Computed values

| Formula | Space group | System | Functional | Result | expt. |
|---|---|---|---|---|---|
| CrAu7Bi | P2/m | - | r²SCAN | max. atomic moment 3.82 μB; magnetic polarization J 0.00 T; absolute value of the spin polarization at EF 1 %; energy advantage of parallel spin alignment over the best alternative arrangement -46 meV per magnetic atom | - |
| Be3 Co1 | Fm-3m, cubic | - | r²SCAN | ρ 4.35 g/cm3; decomposition energy (negative if stable) 86 meV per atom; cohesive energy of the solid 4.17 eV/atom; electronic density of states at the Fermi level N(EF) 0.41 per eV per atom | - |
| B2S2O9 | C2 | - | r2SCAN+rVV10 | E_f -1.8 eV/atom | - |
| Co4 Ge1 Nb5 | Imma, orthorhombic | - | r²SCAN | E_f -0.2 eV/atom | - |
| Cu3 Ni2 | R-3m, rhombohedral | - | r²SCAN | volume per atom 11 Å³ per atom | - |
| Mg2 P2 Zn1 | P2₁/m, monoclinic | - | LAK | calculated minimum direct energy gap 1.87 eV | - |
| Co1 Ga1 Mn1(11-20) | P-3m1, trigonal | - | r²SCAN | γ_surf 1.8 J/m^2 | - |
| Ca2 Si1 | Fm-3m, cubic | - | diffusion Monte Carlo on cohesion (with LDA's fixed nodes) | DMC atomization energy per atom 3.28 eV/atom | - |
| Ge1 Se3 | C2/m, monoclinic | - | r2SCAN+rVV10 | volume per atom 29 Å³ per atom | - |
| NaFe4In2SbO12 | R3 | - | r2SCAN+U | ρ 5.89 g/cm3; decomposition energy (negative if stable) 66 meV per atom | - |
| Cs10 Ga9 H4 Mn1 O24 | P1, triclinic | - | r2SCAN+rVV10 | calculated band gap 0.6 eV | - |
| Mn2B5 | P63/mmc | (10-10) surface, no spin | r²SCAN | work function φ 4.6 eV | - |
| V2MoO8 | P21/m | - | r2SCAN+rVV10 | volume per atom 14 Å³ per atom | V2MoO8 (Cmm2): volume = 13.18 Å³/atom (diffraction) |
| Al2 Ge5 Mg2 Mn4 Ni5 O24 | P1, triclinic | - | r²SCAN | volume per atom 10 Å³ per atom | - |
| Ge3 Se4 | R-3m, rhombohedral | - | r2SCAN+rVV10 | magnetic moment 0.0 μ_B/atom | - |
| YBiIrSe5 | C2/m | - | r2SCAN+rVV10 | ρ 7.77 g/cm3; decomposition energy (negative if stable) 46 meV per atom; cohesive energy of the solid 4.43 eV/atom | - |
| B1 Zr1 | Cmcm, orthorhombic | - | r²SCAN | ρ 6.26 g/cm3; cohesive energy of the solid 6.67 eV/atom; electronic density of states at the Fermi level N(EF) 0.569 per eV per atom | B1 Zr1 (cubic, Fm-3m): density = 6.48 g/cm³ (theoretical density) |
| O1 Pt1 | Pmmm, orthorhombic | - | r²SCAN | magnetic moment 0.0 μ_B/atom | - |
| Fe3 Ga5 O12 | P-3m1, trigonal | - | r²SCAN | E_f -1.8 eV/atom | - |
| Ag2 O5 S2 | P1, triclinic | - | r2SCAN+rVV10 | ρ 4.74 g/cm3; decomposition energy (negative if stable) 53 meV per atom; cohesive energy of the solid 3.91 eV/atom | - |
| Ge1 Mg8 O16 Si3 | Cm, monoclinic | - | r²SCAN | shear modulus G 111 GPa; elastic modulus (E) 272 GPa | - |
| Mo3MnRu3B3 | P63mc | - | a learned potential, on a structure that the potential relaxed and DFT didn't | volume of the MLFF-optimized structure without DFT optimization 11.58 Å³ per atom; MLIP formation energy (MLIP-relaxed structure, no DFT relaxation) -0.232 eV/atom; energy relative to competing phases from a machine-learning potential, on a geometry optimized with the potential but not with DFT 86 meV per atom | - |
| As2 S1 Se1 Te1 | Cc, monoclinic | - | optB86b-vdW | magnetic moment 0.0 μ_B/atom | - |
| Mn1 Rh3 Sb4 | Pmc2₁, orthorhombic | - | r2SCAN+rVV10 | max. atomic moment 4.07 μB; magnetic polarization J 0.00 T; absolute value of the spin polarization at EF 0.00 %; energy advantage of parallel spin alignment over the best alternative arrangement -29 meV per magnetic atom | - |